First-principles data

Lu14Si14O47 (space group Cm, #8)
functional: r2SCAN meta-GGA
net spin moment: 0.00 μ_B/atom

CsHf10RhZn3Bi4 (space group P4mm, #99)
functional: r²SCAN+rVV10
average volume per atom: 24.4 Å³/atom

TaPd4PtAu2Bi (space group Amm2, #38)
functional: DFT (PBEsol)
density: 14.64 g/cm3
decomposition energy (negative if stable): 50 meV atom⁻¹
density of states at the Fermi energy: 0.36 per eV per atom

Gd12Ga4O23 (space group Pm, #6)
functional: HSE06 hybrid DFT
bandgap calculated with spin–orbit coupling (SOC): 3.60 eV

BeSnAsP (space group Cc, #9), (1 1 0) surface
functional: r2SCAN meta-GGA
remark: may be polar
surface formation energy: 0.98 J m⁻²

ScCo2RuB2 (space group Cmmm, #65)
functional: r2SCAN meta-GGA
density: 7.21 g/cm3
decomposition energy (negative if stable): 58 meV atom⁻¹
cohesive energy (E_coh): 5.83 eV atom⁻¹
density of states at the Fermi energy: 0.47 per eV per atom

ZnBeTe2 (space group Pmc21, #26)
functional: r2SCAN meta-GGA
ε_∞ (r2SCAN): 7.27

Zn3WO6 (space group R3, #146)
functional: r²SCAN+rVV10
density: 7.45 g/cm3
decomposition energy (negative if stable): 50 meV atom⁻¹
cohesive energy (E_coh): 4.98 eV atom⁻¹

LiSiB6 (space group Cmce, #64)
functional: r2SCAN meta-GGA
computed smallest direct gap: 2.42 eV

W2Be3Si (space group P4332, #212), (2 1 1) surface
functional: r2SCAN meta-GGA
surface formation energy: 2.67 J m⁻²

W2AlC (space group P-6m2, #187)
functional: r2SCAN meta-GGA
density: 12.90 g/cm3
cohesive energy (E_coh): 6.77 eV atom⁻¹
density of states at the Fermi energy: 0.636 per eV per atom

β-Li3BN2
functional: r2SCAN meta-GGA
average volume per atom: 9.3 Å³/atom
observed: Li3BN2 (P42/mnm): volume 9.45 Å³/atom (diffraction)

BiScSiO5 (space group P21/c, #14), (0 0 1) surface
functional: r2SCAN meta-GGA
surface formation energy: 0.97 J m⁻²

ThPtIn (space group P-62m, #189), neutral Va(In), In-rich regime
functional: r2SCAN meta-GGA
E_f: 2.23 eV

Hf3Co2CuInSb2 (space group Imm2), (011) surface, no spin
functional: r2SCAN meta-GGA
remark: may be polar
surface formation energy: 1.95 J m⁻²

Cu2Pa4O11 (space group C2/c, #15)
functional: r2SCAN meta-GGA
B_0: 138 GPa

KVF6 (space group Ia-3, #206)
functional: r2SCAN meta-GGA
E_form: -3.10 eV atom⁻¹

Na4RuH6 (space group P4/mnc, #128)
functional: r2SCAN meta-GGA
average volume per atom: 13.3 Å³/atom

MgInAlS4 (space group P4122), (103) surface
functional: r²SCAN+rVV10
surface formation energy: 0.81 J m⁻²

AlSbSe4 (space group I222, #23)
functional: r²SCAN+rVV10
E_form: -0.40 eV atom⁻¹

Ca2Rh2Al (space group Immm, #71), neutral Va(Ca), Ca-rich regime
functional: r2SCAN meta-GGA
E_f: 2.85 eV

La5ON4 (space group I4/m), (310) surface
functional: DFT (PBEsol)
work function: 1.52 eV

Pt3Tl2Ga (space group P6/mmm)
functional: r2SCAN meta-GGA
computed VBM–CBM gap: 0.00 eV

Ta5W4S2 (space group I4/mmm, #139)
functional: a learned potential, on a structure that the potential relaxed and DFT didn't
volume of the MLFF-optimized structure without DFT optimization: 16.35 Å³/atom
formation energy from a machine-learning potential on its own relaxed structure without DFT relaxation: -0.396 eV atom⁻¹
energy relative to competing phases from a machine-learning potential, on a geometry optimized with the potential but not with DFT: 67 meV atom⁻¹